{"compound": "Cu3Sn", "system": "(001) film, about 10 Å thick, with Al for the outermost Sn", "method": "optB88-vdW", "remark": "doubtful", "mean density of states in a window of roughly ±0.2 eV centred on EF [states/eV per atom]": 0.334}
{"compound": "Lu4HfN4", "space_group": "No. 87", "method": "r2SCAN", "ΔEf [eV atom⁻¹]": -1.80}
{"compound": "La5YAg4", "space_group": "P4/mmm", "system": "(110) surface, 10.6 Å film", "method": "HSE06", "WF [eV]": 2.80}
{"compound": "BaSn5Te6", "space_group": "No. 12", "system": "neutral Te monovacancy (V(Te)) (site 2 of 2), periodic cell with 36 atoms", "method": "DD-r²SCANH", "calculated largest eigenvalue gap in the neighborhood of the Fermi level [eV]": 0.856, "calculated energy gap between occupied and unoccupied states [eV]": 0.856}
{"compound": "Ag4Hg2Sn2Se7S", "space_group": "No. 6", "method": "HSE06", "calculated Eg [eV]": 0.54}
{"compound": "PdNi2", "space_group": "No. 164", "system": "(10-10) surface plane, 6.7 Å slab", "method": "vdW-DF2", "mean density of states in a window of roughly ±0.2 eV centred on EF [states/eV per atom]": 1.746, "spin polarization near the Fermi level [%]": -66.88, "largest atomic spin magnetic moment [μB]": 0.758}
{"compound": "La2PdPtGa4Al8", "space_group": "I4/mmm", "method": "PBEsol+SOC", "mean atomic volume [Å³/atom]": 18.6}
{"compound": "ZrMn6Ge6", "space_group": "No. 191", "method": "PET-OMat-S (machine-learned potential)", "mean atomic volume [Å³/atom]": 14.2, "observed": "volume = 14.27 Å³/atom (diffraction)"}
{"compound": "Zr3CoGe2", "space_group": "No. 62", "system": "(100) surface plane, 16.0 Å slab", "method": "HSEsol", "WF [eV]": 4.12}
{"compound": "Ru2Al3", "space_group": "No. 139", "system": "Ge substituting for Ru (Ge(Ru)), 1 in every 10 substituted", "method": "r²SCAN-L", "remark": "doubtful: it includes the strain energy of another functional's geometry", "substitution energy [eV]": 2.79}
{"compound": "Sc6Sn2O", "system": "(0001) film, about 10 Å thick (on the ordered crystal's own axes), with Al for the outermost Sc", "method": "HSE12s", "mean density of states in a window of roughly ±0.2 eV centred on EF [states/eV per atom]": 0.652}
{"compound": "NiAs-type ScTe", "space_group": "No. 194", "system": "W substituting for Sc (W(Sc)), 12.5% W doping", "method": "r2SCAN", "mean density of states in a window of roughly ±0.4 eV centred on EF [states/eV per atom]": 0.670}
{"compound": "NbMo2", "space_group": "No. 139", "system": "(110) surface plane, 11.2 Å slab", "method": "HISS", "remark": "doubtful", "mean density of states in a window of roughly ±0.2 eV centred on EF [states/eV per atom]": 0.565}
{"compound": "NbSnTe3Se", "space_group": "No. 6", "method": "r²SCAN+rVV10", "mean atomic volume [Å³/atom]": 29.9}
{"compound": "Y2Cu2Te", "space_group": "No. 187", "system": "Fe substituting for Cu (Fe(Cu)) (site 2 of 2), 1 in every 12 substituted", "method": "PBEsol", "mean density of states in a window of roughly ±0.4 eV centred on EF [states/eV per atom]": 0.699, "spin polarization near the Fermi level [%]": -4.43, "total spin magnetic moment of the cell [μB]": 0.329, "largest atomic spin magnetic moment [μB]": 0.472}
{"compound": "HfTi3C2N2", "space_group": "No. 99", "system": "(110) surface plane, 6.5 Å slab", "method": "HSE06", "calculated Eg [eV]": 0.00}